compound; symmetry; functional; remark; result; observed
orthorhombic Sm6Co2In; Immm; r2SCAN meta-GGA; -; max. spin moment in a sphere (excl. 4f moments) 1.12 μB; -
Al2AmTe4; P4/nbm; r2SCAN+rVV10; -; "conduction-band effective mass parallel to the ab plane 0.28 m_0; effective electron mass in the c direction 0.20 m_0"; -
rhombohedral HfZr3Mn8; R3m; r2SCAN meta-GGA; -; "shear modulus G 78.6 GPa; elastic modulus (E) 176 GPa; Poisson's ratio ν 0.12; crystal density 7.53 g cm⁻³; bulk modulus B 77.4 GPa; A^U 0.02"; -
orthorhombic Cu3Zn2Al; Cmmm; r2SCAN meta-GGA; -; "shear modulus G 47.1 GPa; elastic modulus (E) 127 GPa; Poisson's ratio ν 0.34; crystal density 7.67 g cm⁻³; bulk modulus B 136 GPa; A^U 9.4"; -
orthorhombic LaAc2CuS5; Cmc21; r2SCAN meta-GGA; -; "La 5d electron count per atom (filled states) 1.8; La 4f electron count per atom (filled states) 0.2; La 4f-band center vs. VBM (occupied states) -2.09 eV; Cu 3d electron count per atom (filled states) 9.7; Cu 3d-band center vs. VBM (occupied states) -1.90 eV; Ac 6d electron count per atom (filled states) 1.8"; -
monoclinic KAgAlF6; C2; r2SCAN shifted to the HSE06 gap; -; "calculated optical absorption onset relative to E_g 0.10 eV; photon energy at which the direct absorption coefficient reaches 10 μm⁻¹ 3.79 eV; optical absorption coefficient for vertical transitions at a wavelength of 589 nm 0.00 per μm; photovoltaic efficiency limit of a 0.5 μm film from direct optical transitions 4.1 %"; -
Pd2Pt9Sb; P4/mmm; r2SCAN meta-GGA; -; "elastic modulus c11 280 GPa; elastic modulus c12 207 GPa; elastic modulus c13 216 GPa; elastic modulus c33 271 GPa; elastic modulus c44 61.8 GPa; elastic modulus c66 48.3 GPa"; -
monoclinic Sr2PdInO6; P21/c; r2SCAN meta-GGA; -; "bulk-to-shear modulus ratio 2.57; longitudinal elastic wave velocity (v_l) 5.99 km s⁻¹; shear-wave speed c_s 3.03 km s⁻¹; average elastic wave velocity v_m 3.40 km s⁻¹; Debye temperature 429 K; theoretical minimum κ_L 1.2 W/m-K"; -
Mg3Rh4Ga; P4/mmm; r2SCAN meta-GGA; -; "reflectance (λ = 450 nm) 49 %; reflectance (λ = 550 nm) 53 %; reflectance (λ = 633 nm) 53 %; reflectance (λ = 650 nm) 53 %"; -
hexagonal La3MnAl3Sn2; P-62m; r2SCAN meta-GGA; -; unsigned on-site spin magnetic moment (Mn, w/ SOC) 3.74 μB; -
hexagonal calcium manganate; P6322; HSE06 hybrid DFT; -; calculated lowest direct bandgap 4.15 eV; CaMnO3 (Pnma): band gap = 1.55 eV (onset of optical conductivity)
hexagonal LuAgO2; P63/mmc; HSE06 hybrid DFT; -; "calculated lowest direct bandgap 3.98 eV; calculated band gap with SOC 3.48 eV"; -
tetragonal RaBe2N2; I4/mcm; r2SCAN meta-GGA; -; "m*_DOS (electrons) 0.33 m_0; effective conduction band density of states (300 K) 4.7e+18 cm^-3; splitting between the lowest and second-lowest conduction bands 1.04 eV; effective mass (holes) 2.1 m_0; valence band DOS mass 10 m_0; VB effective density of states at 300 K 8.2e+20 cm^-3"; -
La3Rh2Pd2Sn4; Immm; r2SCAN meta-GGA; -; density of states at the Fermi level with spin-orbit coupling 0.50 per eV per atom; -
orthorhombic Zr4MnBi; Pnma; r2SCAN meta-GGA; -; "average Bader volume per Zr atom 19.0 Å³; average Bader volume per Mn atom 23.7 Å³; average Bader volume per Bi atom 32.7 Å³"; -
tetragonal YBi2O4At; P4/mmm; r2SCAN shifted to the HSE06 gap; -; "calculated optical absorption onset relative to E_g 0.65 eV; photon energy at which the direct absorption coefficient reaches 10 μm⁻¹ 3.20 eV; optical absorption coefficient for vertical transitions at a wavelength of 589 nm 3.5 per μm; photovoltaic efficiency limit of a 0.5 μm film from direct optical transitions 14.4 %"; -
Ca3Ni2Zn9; Immm; r2SCAN meta-GGA; -; ρ × λ (worst axis) 19.6 ×10⁻¹⁶ Ω m²; -
orthorhombic Na4AuTl; Fmmm; r2SCAN meta-GGA; metallic, and in good metals electrons carry most of the heat; "bulk-to-shear modulus ratio 2.75; longitudinal elastic wave velocity (v_l) 2.45 km s⁻¹; shear-wave speed c_s 1.21 km s⁻¹; average elastic wave velocity v_m 1.36 km s⁻¹; Debye temperature 136 K; theoretical minimum κ_L 0.31 W/m-K"; -
CuAl2O4; I41/amd; r2SCAN+U; -; paramagnetic Curie–Weiss temperature -17 K; -
tetragonal Ba2UPuO6; I4/m; r2SCAN+U; -; heat of formation -3.46 eV/atom; -
KYBeF6; P21/m; r2SCAN shifted to the HSE06 gap; -; "photon energy at which the direct absorption coefficient reaches 1 μm⁻¹ 10.09 eV; calculated optical absorption onset relative to E_g 0.24 eV; photon energy at which the direct absorption coefficient reaches 10 μm⁻¹ 10.68 eV; optical absorption coefficient for vertical transitions at a wavelength of 589 nm 0.00 per μm; photovoltaic efficiency limit of a 0.5 μm film from direct optical transitions 0.0 %"; -
monoclinic Mo2NiP3; C2/m; r2SCAN meta-GGA; -; "unscreened free-electron (Drude) plasma energy 2.53 eV; unscreened plasma energy (minimum over polarisation directions) 2.26 eV; lowest plasmon frequency 22.14 eV; solar-weighted absorptance of an optically thick sample 46 %; T_lum (film thickness 10 nm) 20 %; energy width ΔE of the hyperbolic window 0.00 eV"; -
trigonal SrUZrS6; P-31c; r2SCAN+rVV10; -; "U 6d electron count per atom (filled states) 2.9; U 5f electron count per atom (filled states) 2.8; U 5f-band center vs. VBM (occupied states) -1.00 eV; Zr 4d electron count per atom (filled states) 2.6; S 3p electron count per atom (filled states) 4.6; S 3p-band center vs. VBM (occupied states) -1.67 eV"; -
tetragonal Hf4InGe7; I-4m2; r2SCAN meta-GGA; -; "interband part of Im ε(ω) at a photon energy of 3 eV 21; interband part of Im ε(ω) at a photon energy of 5 eV 13"; -
tetragonal Fe3Ir; P4/mmm; r2SCAN meta-GGA; -; heat of formation -0.16 eV/atom; -
cubic Cs4CaMn3F12; Im-3m; HSE06 hybrid DFT; -; calculated energy gap 6.01 eV; -
cubic KNa3Cd4F12; Im-3; r2SCAN meta-GGA; -; "⟨q_Bader⟩(K) 0.90 e; ⟨q_Bader⟩(Na) 0.91 e; ⟨q_Bader⟩(Cd) 1.49 e; ⟨q_Bader⟩(F) -0.80 e"; -
monoclinic Rb2Tl2PtO6; C2/m; r2SCAN meta-GGA; -; calculated energy gap 1.48 eV; -
hexagonal KAgSe; P63/mmc; r2SCAN + spin-orbit coupling; -; "SOC-induced valence-band spin splitting 0.00 meV; valence-band spin-splitting strength α_v 0.00 eV Å; magnitude of the conduction-band spin splitting 0.00 meV; spin-splitting parameter α of the conduction band 0.00 eV Å"; -
rhombohedral NaH6TeO6F; R3; r2SCAN+rVV10; -; "O 2p electron count per atom (filled states) 5.0; O 2p-band center vs. VBM (occupied states) -2.19 eV; F 2p electron count per atom (filled states) 5.7; F 2p-band center vs. VBM (occupied states) -1.43 eV"; -
Tl3Ge2Br7; I4/mmm; r2SCAN+rVV10 shifted to the HSE06 gap; -; "RI (long-wavelength limit) 2.62; ε_inf 6.88; n(589 nm) 2.83; Δn (long-wavelength limit) 0.205; Δn(589 nm) 0.063; photon energy at which the direct absorption coefficient reaches 1 μm⁻¹ 1.30 eV"; -
hexagonal CaAgAs; P63mc; r2SCAN meta-GGA; -; "distance between the nearest silver and arsenic atoms 2.60 Å; distance between the nearest calcium and arsenic atoms 3.08 Å"; -